r2SCAN run on ruthenium rhenium oxide Ru2Re3O12 [Cmm2] finished: compression modulus = 214 GPa
r2SCAN run on Al3RhS6 [R3] finished: compression modulus = 114 GPa
PBEsol run on strontium aluminum silicide SrAl3Si [P4/nmm] finished: compression modulus = 59 GPa
r²SCAN+rVV10 run on cesium cadmium telluride Cs2CdTe2 [Ibam] finished: compression modulus = 17 GPa
PBEsol run on Hf6Sn3C4 [P63/mmc] finished: compression modulus = 152 GPa
r²SCAN+U run on Ni5Ba4K2TeO18 [P-3m1] finished: compression modulus = 80 GPa
r2SCAN run on TiAl23GdSi5O48 [Pm] finished: compression modulus = 197 GPa
r²SCAN+U run on FeYSb2O6 [P-31c] finished: compression modulus = 28 GPa
r²SCAN+rVV10 run on ScSm2Ba3Li3O9 [Pnma] finished: compression modulus = 113 GPa
r²SCAN+rVV10 run on magnesium zinc beryllium telluride MgZnBe2Te4 [Pc] finished: compression modulus = 52 GPa
r²SCAN+rVV10 run on calcite-type AlBO3 [R-3c] finished: compression modulus = 231 GPa [experiment: bulk modulus = 207.2 GPa (synchrotron powder XRD in a diamond anvil cell at room temperature)]
r2SCAN run on gallium aluminum oxide GaAlO3 [Pna2_1] finished: compression modulus = 206 GPa
r²SCAN+rVV10 run on GeSi15C16 [P3m1] finished: compression modulus = 227 GPa
r2SCAN run on BaZn2As2O8 [C2/c] finished: compression modulus = 52 GPa
r²SCAN+rVV10 run on Cu2ZnSnS4 [I-42m] finished: compression modulus = 81 GPa [experiment: Cu2ZnSnS4 (ordered kesterite, I-4): bulk modulus = 74 GPa (300 K, high-pressure powder XRD)]
r²SCAN+rVV10 run on AsTe [Fm-3m] finished: compression modulus = 71 GPa
r²SCAN+rVV10 run on lithium mercury iodide LiHgI3 [I-4] finished: compression modulus = 15 GPa
r²SCAN+D4 run on lutetium carbide Lu3C [P-3m1] finished: compression modulus = 67 GPa
r2SCAN run on La2AlGeO6 [C2/m] finished: compression modulus = 169 GPa
r²SCAN+rVV10 run on KBa3CN5F4 [Cmme] finished: compression modulus = 45 GPa
r2SCAN run on W4GeSi7 [P4mm] finished: compression modulus = 228 GPa
r²SCAN+U run on zinc-blende CoO [F-43m] finished: compression modulus = 144 GPa [experiment: CoO (Fm-3m): bulk modulus = 190.5 GPa (298 K)]
r²SCAN+rVV10 run on Sn3Na4GeP4 [P3m1] finished: compression modulus = 37 GPa
r2SCAN run on W18Ta4SbP [P4mm] finished: compression modulus = 245 GPa
PBEsol run on ilmenite NbNaO3 finished: compression modulus = 82 GPa [experiment: NbNaO3 (Pbcm): bulk modulus = 157.5 GPa (298 K)]
r2SCAN run on Zr2Ge2SbTe [Pmma] finished: compression modulus = 98 GPa
r²SCAN+rVV10 run on Ca4InBi [Pmc21] finished: compression modulus = 29 GPa
r2SCAN run on barium platinum germanide BaPtGe [P-6m2] finished: compression modulus = 69 GPa
r²SCAN+rVV10 run on EuGe15SiTe31 [P1] finished: compression modulus = 18 GPa
r2SCAN run on Mg3Hg(SO4)4 [P-4m2] finished: compression modulus = 87 GPa
r²SCAN+rVV10 run on NH4Tl3Ge4Cl12 [P1] finished: compression modulus = 15 GPa
r2SCAN run on B6O3N4 [P31m] finished: compression modulus = 98 GPa